Within rev-vdW-DF2, orthorhombic Ni2OSI2 [Pmm2] (+2.4% shear strain between [010] and [001]) is found to have an average nearest-neighbor distance of 2.349 Å, a shortest bond length from S to its first coordination sphere of 2.243 Å and a longest S–neighbour distance in the first coordination sphere of 2.352 Å.
Within HSE06@PBE, quartz-type aluminum arsenate is found to have a calculated Eg^dir of 6.066 eV.
CuSbSe2 [R3m] was studied in GGA-PBE, where its formation energy per atom equals -0.02 eV/atom. As measured, CuSbSe2 (Pnma) has a formation enthalpy of -98.49 kJ/mol (powder, 298 K, EMF).
Within PBE+D3(BJ), MgSn3O4 [P4mm] (at 6 GPa) is found to have a calculated bandgap energy of 0.27 eV.
TiMo2 [Fmmm] (+1.5% biaxial strain in the (010) plane) was studied in EAM (force field), where its V/N equals 16.5 Å3/atom.
Within PBE0@PBE, AlB3N4 [Imm2] (at 3 GPa) is found to have a calculated bandgap energy of 5.32 eV.
hexagonal CaFe2Ag3Al6 [P6/mmm] was studied in GGA-PBE, where its cell parameter a equals 9.064 Å and its c-axis length equals 2.866 Å.
Within DFT-LDA, orthorhombic Sn4S3Se [Imm2] is found to have a V/N of 23.2 Å3/atom.
Within MACE-MPA-0 (machine-learned potential), trigonal InAlN2 [P3m1] (+0.5% biaxial strain in the (0001) plane) is found to have a V/N of 13.3 Å3/atom.
Within HSEsol, rhombohedral Bi2FeAlO6 [R3] (remark: not the ground state) is found to have a calculated bandgap energy of 3.16 eV.
tetragonal Sr2ZrTiO6 [P4/mmm] was studied in GGA-PBE, where its density ρ equals 5.074 g/cm3, its average nearest-neighbor distance equals 2.155 Å, its cell parameter a equals 4.076 Å, its c-axis length equals 8.083 Å and its average distance from the Sr site to its 12 nearest neighbors equals 2.875 Å.
triclinic Si9Ge3N16 [P1] was studied in r2SCAN meta-GGA, where its V/N equals 10.9 Å3/atom.
Within SCAN, trigonal AuCoSn2 [P3m1] (+1.5% biaxial strain in the (0001) plane) (remark: doubtful: the average over energy may be far from the value at the Fermi level itself, and can even change the other way) is found to have a density of states within about 0.4 eV of the Fermi energy of 0.633 states/eV per atom.
rocksalt magnesium sulfide was studied in GGA-PBE, where its calculated Eg^dir equals 3.755 eV.
Within GGA-PBEsol, MgZn3O4 [R3m] (-2% uniaxial strain along [1-100]) is found to have a strain energy of 1.732 meV per atom and a uniaxial stress σ (positive in tension) of -2.145 GPa.
Au [Fm-3m] was studied in AM05, where its C44 equals 38.69 GPa, its VRH Poisson's ratio equals 0.429, its aggregate compressional wave velocity VP equals 3.286 km s⁻¹, its speed of sound (shear waves, polycrystal) equals 1.159 km s⁻¹ and its Debye temperature ΘD from the average sound velocity equals 152.8 K. Experimentally, it has a C44 of 42 GPa (fcc, 298 K), a Poisson's ratio of 0.42 (hard drawn), a longitudinal speed of sound of 3.24 km/s (approximate), a transverse speed of sound of 1.2 km/s (approximate) and a Debye temperature of 170 K (3-layer polytype, calorimetric, Debye curve fitted where Cm = half of 3R).
Ba3Ti2SnO9 [Cmmm] was studied in PBE+U (remark: doubtful), where its me* equals 1.47 m₀.
TaVO5 [P21/m] (-1.2% biaxial strain in the (001) plane) was studied in GGA-PBE, where its harmonic mean of the directional hole effective masses equals 2.537 m₀, its strain energy equals 2.273 meV per atom and its average in-plane stress (σxx + σyy)/2 (tensile > 0) equals -2.400 GPa.
hexagonal close-packed magnesium (+0.75% uniaxial strain along [11-20]) was studied in GGA-PBE, where its density of states within about 0.2 eV of the Fermi energy equals 0.426 states/eV per atom.
zinc-blende MgSe [F-43m] was studied in GGA-PBEsol, where its B0 equals 48 GPa. Experiment gives MgSe (Fm-3m) a bulk modulus of 62.8 GPa (powder, energy-dispersive X-ray diffraction under pressure).
Within r2SCAN meta-GGA, tetragonal Au2ZnSnTe4 [I-42m] (+3.38% shear strain between [110] and [001]) is found to have a density of states at the Fermi energy of 0.142 states/eV per atom.
Within GFN1-xTB (tight binding), Ga8As7P [P3m1] (-2.4% biaxial strain in the (0001) plane) is found to have a V/N of 23.0 Å3/atom.
Within B3PW91, rock-salt BaTe [Fm-3m] (-3% uniaxial strain along [111]) is found to have a calculated Eg^dir of 2.928 eV.
Within MACE-MPA-0 (machine-learned potential), rhombohedral TaWCo3Cu [R3m] (+1% biaxial strain in the (0001) plane) is found to have a strain energy of 2.907 meV per atom and an average in-plane stress (σxx + σyy)/2 (tensile > 0) of 3.556 GPa.
Within GGA-PBE, Pt2Si [P63/mmc] (at 12 GPa) is found to have a cell parameter a of 4.075 Å, a density ρ of 16.21 g/cm3, an average nearest-neighbor distance of 2.497 Å, a shortest bond length from Si to its first coordination sphere of 2.353 Å, a longest Si–neighbour distance in the first coordination sphere of 2.353 Å and a relative volume change of -6.027 %. In the lab, Pt2Si (I4/mmm) at ambient pressure shows a density of 16.268 g/cm³ (X-ray).
Within GGA-PBE, hexagonal Zr3Ti2NiSb3 [P6_3/mcm] is found to have a V/N of 19.6 Å3/atom.
tetragonal In2AlAs3 [I-4m2] was studied in PET-OMAD-S (machine-learned potential), where its isotropic shear modulus μ (Hill approximation) equals 27.42 GPa, its Young's modulus (Voigt–Reuss–Hill average) equals 71.00 GPa, its C11 equals 100.6 GPa, its C12 equals 27.39 GPa, its C13 equals 45.61 GPa and its C33 equals 79.91 GPa.
Within GGA-PBEsol, orthorhombic TiMo [Cmmm] is found to have a density of states within about 0.2 eV of the Fermi energy of 1.186 states/eV per atom and a mean Fermi speed of 4.473 10⁵ m/s.
Within AM05, LiScFe2O4 [P4/mmm] (remark: doubtful: it includes the strain energy of another functional's geometry) is found to have a formation energy per atom of -1.80 eV/atom.
Within SevenNet-l3i5 (machine-learned potential), rhombohedral Y2Sc2AlN5 [R3m] (remark: without LO-TO splitting) is found to have a maximum zone-center phonon frequency (no LO-TO splitting) of 662 cm-1.
h-TiAl2 (+0.75% biaxial strain in the (001) plane) was studied in GGA-PBEsol, where its V/N equals 15.7 Å3/atom. As measured, unstrained TiAl2 (Cmmm) has a volume of 16.09 Å³/atom (diffraction).
tetragonal BaHfSb2 [I4/mmm] was studied in rSCAN, where its density of states within about 0.2 eV of the Fermi energy equals 0.750 states/eV per atom.